| crystal | symmetry | system | method | remark | result | expt. |
|---|---|---|---|---|---|---|
| ScHfRhZn | P4mm | - | LDA (VWN) | doubtful | density of states within about 0.2 eV of the Fermi level 0.848 states/eV per atom; mean Fermi velocity 2.888 10⁵ m/s | - |
| ordered Sc0.8Ga0.2N | Immm | - | HSE06 | - | calculated smallest direct gap 1.908 eV | - |
| La4Mg3Ga | R-3m | +3% uniaxial strain along [1-100] | MACE-MPA-0 (machine-learned potential) | - | energy relative to the unstrained cell 4.035 meV/atom; uniaxial stress, positive in tension 1.397 GPa | - |
| MgCu2Zn2O5 | R3m | - | PBEsol | - | density of states within about 0.2 eV of the Fermi level 0.628 states/eV per atom | - |
| NaCaCdInBr6 | R3 | - | r2SCANh | - | volume 32 Å³/atom | - |
| Cs2TiBr5I | I4mm | - | r2SCAN+rVV10 | - | hole mass (harmonic mean over directions) 0.822 m_e | - |
| SrZn2O3 | Immm | - | r²SCAN | - | volume 12 Å³/atom | - |
| ordered Rb0.5K1.5O | P-4m2 | - | LDA | - | hole mass (harmonic mean over directions) 2.825 m_e | - |
| BiTaO4 | Cmc21 | - | PBEsol | - | lowest optical phonon at the zone centre (negative if imaginary) 24.62 cm⁻¹; mean electronic relative permittivity 6.109; long-wavelength refractive index (mean over directions) 2.472 | - |
| Sr2TlIO6 | R3 | - | PBEsol | - | volume 17 Å³/atom | - |
| Zr2Pt2AlSb | I-42d | - | PBEsol | doubtful | mean electronic relative permittivity 17.51; long-wavelength refractive index (mean over directions) 4.184 | - |
| Y6Cu2AlIn3 | I4mm | - | PET-MAD-S 1.6 (machine-learned potential) | - | bulk modulus 61 GPa | - |
| L12 Ni3Pd | Pm-3m | - | PBEsol | without LO-TO splitting | highest zone-center phonon frequency 275 cm-1 | - |
| CsMgH2F | P4/mmm | - | r2SCAN+D3(BJ)-ATM | - | mean electron effective mass 0.41 m_e | - |
| BiTeF | P3m1 | - | vdW-DF-cx | - | lowest optical phonon at the zone centre (negative if imaginary) 98.39 cm⁻¹ | - |
| TlPF6 | R-3m | under biaxial strain of +1.6% in the (0001) plane, other dimensions fixed | r²SCAN | doubtful: two programs disagree under PBEsol | birefringence (extraordinary less ordinary index) 0.034 | - |
| Ti3CN2 | Immm | - | HSE12s | - | density of states within about 0.2 eV of the Fermi level 0.284 states/eV per atom | - |
| zircon-type LuVO4 | I41/amd | -1% uniaxial strain along [110] | r²SCAN | without LO-TO splitting | highest zone-center phonon frequency 924 cm-1 | unstrained LuVO4 (I41/amd): highest zone-centre phonon 900 cm⁻¹ (single crystal, polarized micro-Raman spectroscopy) |
| In2ZrCl6 | P-3m1 | - | SevenNet-l3i5 (machine-learned potential) | - | formation energy -1.4 eV/atom | - |
| L21 TaCo2Al | - | ε_biax = -2.25% in the (001) plane | SevenNet-0 (machine-learned potential) | - | lowest optical phonon at the zone centre (negative if imaginary) 64.45 cm⁻¹ | - |
| KB3S5 | P1 | - | HISS+SOC | - | calculated smallest direct gap 4.093 eV | - |
| ZrIrP | F-43m | - | LDA | - | volume 17 Å³/atom | - |
| MnIrGa | I4mm | - | PBEsol | not the ground state | formation energy -0.2 eV/atom | - |
| Nb6CN5 | P-3m1 | - | r2SCAN+SOC | - | calculated band gap 0.0 eV | - |